First-principles data

When C18H4F4N4S4 (P-1) (under 4.5 GPa) is calculated with HSE06+D3, the maximum first-shell bond length around hydrogen is 1.079 Å and the volumetric strain is -18.11 %. We ran optB88-vdW on Ba3Cd2P4 (C2/m) and found that its average DOS within approximately ±0.2 eV of the Fermi level is 0.318 states/eV per atom. When Pt3Au3NiSn (Amm2) is calculated with MS-PBEl, the magnetic moment per atom is 0.13 Bohr magnetons per atom. When W3MoSe6Te2 (Pmm2) (+6.75% shear strain between [010] and [001]) is calculated with r2SCAN+rVV10, the hole effective mass (harmonic mean over directions) is 0.996 m_e. When Ir2Ru4Nb3Hf3 (P4/mmm) is calculated with PBEsol, the softest optical mode frequency at q = 0 (negative if unstable) is -83.85 cm-1. We ran r2SCAN on Ni3CuInBi (P3m1) (remark: doubtful: it includes the strain energy of another functional's geometry) and found that its formation enthalpy is 0.12 eV/atom. We ran HSE06 on SiGe5N8 (Pm) (under +5.4% shear between [001] and [010]) and found that its effective mass of electrons is 0.30 m_e. When SbF3 (Ama2) is calculated with MACE-MPA-0+D3(BJ) (machine-learned potential), the mean atomic volume is 16.9 Å³ per atom. As measured, SbF3 (Ama2) has a volume of 16.76 Å³/atom (diffraction). We ran r2SCAN-L on AuAgPt6 (P4/mmm) (ε_biax = +3% in the (001) plane) and found that its mean atomic volume is 16.4 Å³ per atom. When GaHg2NaS4 (P1) is calculated with PET-OMat-S (machine-learned potential), the mean atomic volume is 25.6 Å³ per atom. When VNb2Ta2C5 (R3m) (ε_biax = -0.75% in the (0001) plane) is calculated with MACE-MPA-0 (machine-learned potential), the E_strained − E_unstrained is 2.286 meV per atom and the mean in-plane normal stress in the tension-positive convention is -4.512 GPa. When C28H26N4S4 (P-1) (under 1.5 GPa) is calculated with rVV10 (remark: doubtful: the cell isn't fully relaxed), the mean atomic volume is 9.2 Å³ per atom. Experimentally, C28H26N4S4 (P-1) at ambient pressure has a volume of 10.55 Å³/atom (133 K, diffraction). We ran HSE06 on Cs2KHTe2O8 (C2/m) (remark: doubtful) and found that its hole effective mass (harmonic mean over directions) is 5.961 m_e. When α-WB (I41/amd) is calculated with r2SCAN, the mean atomic volume is 10.4 Å³ per atom. Experimentally, it has a volume of 10.27 Å³/atom (diffraction). When Fe4PtMn (Cmmm) is calculated with r2SCAN, the density is 10.12 g/cm3, the average nearest-neighbor distance is 2.480 Å, the cell length a is 2.942 Å, the unit cell dimension b is 12.63 Å, the lattice parameter c is 4.181 Å and the average Fe-site bond length (12 nearest neighbors) is 2.665 Å. We ran PBEsol on MnCa2S3 (P-3m1) (remark: not the ground state) and found that its formation enthalpy is -1.61 eV/atom. We ran r2SCAN on Sn2Cr (I4/mcm) and found that its average DOS within approximately ±0.4 eV of the Fermi level is 0.672 states/eV per atom. When CoCeSi (P4/nmm) (+1.5% strain applied along the [001] axis) is calculated with PBEsol, the cell length a is 3.931 Å, the lattice parameter c is 6.785 Å, the density is 7.194 g/cm3, the average nearest-neighbor distance is 2.521 Å, the shortest Si nearest-neighbour distance is 2.304 Å and the maximum first-shell bond length around silicon is 2.304 Å. Experiment gives unstrained CoCeSi (PbFCl type, P4/nmm) a = 4.036, c = 6.935 Å (single crystal). We ran PBEsol+SOC on Tb2O2Te (I4/mmm) and found that its calculated band-gap energy is 0.00 eV. When palmierite-type Nb2Ba3O8 is calculated with r2SCAN, the effective mass of electrons is 0.45 m_e. We ran PBEsol on Zn2CrO4 (C2/c) and found that its formation enthalpy is -1.47 eV/atom. We ran rVV10 on C10H8P3O6V (C2) and found that its formation enthalpy is -0.41 eV/atom. We ran HSE06 on Li2Au2La (I4/mmm) (ε_biax = -1.6% in the (001) plane) and found that its calculated band-gap energy is 0.00 eV. We ran PBEsol on VMnCoNi (Pmmm) (remark: doubtful) and found that its softest optical mode frequency at q = 0 (negative if unstable) is 200.3 cm-1.